First-principles data

With rVV10, we obtain for WTa2S5Te [No. 156] a N(E) within ~0.2 eV of EF of 0.795 states/eV per atom.
With AM05, we obtain for ZrVAs2 [No. 186] (on the lattice of ZrTiAs2) a N(E) within ~0.2 eV of EF of 0.974 states/eV per atom, a spin polarization P close to the Fermi level of 59.62 % and a highest spin moment of any atom of 1.405 Bohr magnetons.
With r²SCAN+SOC, we obtain for Zr4AuZn3 [No. 123] a N(E) within ~0.2 eV of EF of 0.628 states/eV per atom.
With DFT-LDA, we obtain for EuGe2-type barium silicide (at 0.5 GPa) a N(E) within ~0.2 eV of EF of 0.376 states/eV per atom and an avg. Fermi velocity vF of 5.821 10⁵ m/s.
Calculations on CrB-type niobium monoboride (+4.5% biaxial strain in the (010) plane) with DFT (PBEsol) yield a N(E) within ~0.2 eV of EF of 0.237 states/eV per atom, an avg. Fermi velocity vF of 5.231 10⁵ m/s, a strain energy per atom of 82.77 meV atom⁻¹ and an average in-plane normal stress (+ tensile, − compressive) of 24.30 GPa.
With DFT (PBEsol), we obtain for Zr4N [Pm-3m] a N(E) within ~0.2 eV of EF of 0.789 states/eV per atom, a VRH shear modulus G of 76.31 GPa, a Young's modulus (Voigt–Reuss–Hill average) of 194.6 GPa, a single-crystal elastic constant C11 of 225.8 GPa, a single-crystal elastic constant C12 of 103.0 GPa and a single-crystal elastic constant C44 of 88.26 GPa.
Calculations on Ti3Cu4 [I4/mmm] (+1% uniaxial strain along [001], other dimensions held) with HSE06 hybrid DFT yield a N(E) within ~0.2 eV of EF of 0.309 states/eV per atom, a spin polarization P close to the Fermi level of -3.24 %, a highest spin moment of any atom of 0.581 Bohr magnetons, a strain energy per atom of 0.838 meV atom⁻¹ and a uniaxial tensile stress (negative in compression) of 1.998 GPa. In the lab, unstrained Ti3Cu4 (I4/mmm) shows an ordered moment of 0.17 μB (single crystal, for Ti, 5 K, single-crystal neutron diffraction).
With DFT (PBEsol), we obtain for Ru2PdAl3 [No. 65] a N(E) within ~0.2 eV of EF of 0.229 states/eV per atom, a VRH shear modulus G of 118.5 GPa, a Young's modulus (Voigt–Reuss–Hill average) of 298.2 GPa, a free-carrier plasma energy averaged over all directions of 4.837 eV, a ⟨ρλ⟩ (orientational average) of 16.27 10⁻¹⁶ Ω m² and a ν_VRH of 0.258.
With DFT (PBEsol), we obtain for Ta3W2V [No. 123] a N(E) within ~0.2 eV of EF of 1.013 states/eV per atom.
With DFT (PBEsol), we obtain for Mn3Zn2Al [No. 65] a N(E) within ~0.2 eV of EF of 0.600 states/eV per atom, a spin polarization P close to the Fermi level of -30.14 %, a VRH shear modulus G of 73.69 GPa, a Young's modulus (Voigt–Reuss–Hill average) of 186.5 GPa, a highest spin moment of any atom of 2.696 Bohr magnetons and a ν_VRH of 0.266.
With DFT (PBEsol), we obtain for Nb4PdAg [No. 65] a N(E) within ~0.2 eV of EF of 0.561 states/eV per atom, a VRH shear modulus G of 70.20 GPa, a Young's modulus (Voigt–Reuss–Hill average) of 186.9 GPa, a ν_VRH of 0.331, a longitudinal wave velocity of the polycrystalline aggregate of 5.354 km s⁻¹ and a transverse wave speed cT in a polycrystalline solid of 2.690 km s⁻¹.
With HSE06 hybrid DFT, we obtain for Sc3Pd2Ru [No. 123] a N(E) within ~0.2 eV of EF of 0.320 states/eV per atom, a VRH shear modulus G of 50.41 GPa, a Young's modulus (Voigt–Reuss–Hill average) of 133.7 GPa, a single-crystal elastic constant C11 of 205.6 GPa, a single-crystal elastic constant C12 of 98.24 GPa and a single-crystal elastic constant C13 of 95.86 GPa.
With DFT (PBEsol), we obtain for TaVSi2 [No. 10] a N(E) within ~0.2 eV of EF of 0.611 states/eV per atom, an avg. Fermi velocity vF of 4.961 10⁵ m/s, a VRH shear modulus G of 77.96 GPa, a Young's modulus (Voigt–Reuss–Hill average) of 205.3 GPa, a ν_VRH of 0.317 and a longitudinal wave velocity of the polycrystalline aggregate of 5.852 km s⁻¹.
With DFT-LDA, we obtain for RhPtAl2 [Pmmm] a N(E) within ~0.2 eV of EF of 0.275 states/eV per atom and an avg. Fermi velocity vF of 7.772 10⁵ m/s.
Calculations on Zr2HfN [No. 194] with HSE06 hybrid DFT yield a N(E) within ~0.2 eV of EF of 0.638 states/eV per atom.
Calculations on BaAuInGe2 [I-4m2] with BLYP yield a N(E) within ~0.2 eV of EF of 0.248 states/eV per atom.
Calculations on ordered Sr0.5Ba0.5Br [No. 166] with LDA (VWN) yield a N(E) within ~0.2 eV of EF of 0.677 states/eV per atom and an avg. Fermi velocity vF of 2.460 10⁵ m/s.
Calculations on Zr2Co2Sn [No. 65] with HSE06 hybrid DFT (remark: doubtful: it relaxed to a cell whose proportions differ from the given one's by over 8%) yield a N(E) within ~0.2 eV of EF of 0.390 states/eV per atom.
Calculations on HfPt8 [No. 139] with WC yield a N(E) within ~0.2 eV of EF of 0.929 states/eV per atom.
With HSE06 hybrid DFT, we obtain for L12 zirconium trialuminide [No. 221] (on the lattice of ZrPt3) a N(E) within ~0.2 eV of EF of 0.435 states/eV per atom and an avg. Fermi velocity vF of 7.411 10⁵ m/s.
Calculations on BaRuP [No. 129] (on the lattice of SrRuP) with r2SCAN meta-GGA yield a N(E) within ~0.2 eV of EF of 0.722 states/eV per atom, a free-carrier plasma energy averaged over all directions of 2.788 eV, an ab-plane unscreened plasma frequency of 2.864 eV, a bare c-axis plasma frequency ωp,c of 2.630 eV, a ⟨ρλ⟩ (orientational average) of 21.09 10⁻¹⁶ Ω m² and a (ρλ)_ab of 20.63 10⁻¹⁶ Ω m².
With SCAN, we obtain for NbSiSb [No. 129] a N(E) within ~0.2 eV of EF of 0.162 states/eV per atom.
With r2SCAN meta-GGA, we obtain for D019 Fe3Sn (-1.2% biaxial strain in the (0001) plane) a N(E) within ~0.2 eV of EF of 0.522 states/eV per atom, a spin polarization P close to the Fermi level of -30.58 %, a highest spin moment of any atom of 2.775 Bohr magnetons, a strain energy per atom of 3.209 meV atom⁻¹ and an average in-plane normal stress (+ tensile, − compressive) of -3.161 GPa. Experiment gives unstrained Fe3Sn (P63/mmc) an ordered moment of 2.27 μB (single crystal, for Fe, 2 K, SQUID saturation magnetisation per Fe).
Calculations on CsRbAuF6 [No. 8] (+3% biaxial strain in the (010) plane, other dimensions held) with DFT (PBEsol) (remark: doubtful: the average over energy may be far from the value at the Fermi level itself, and can even change the other way) yield a N(E) within ~0.2 eV of EF of 0.598 states/eV per atom.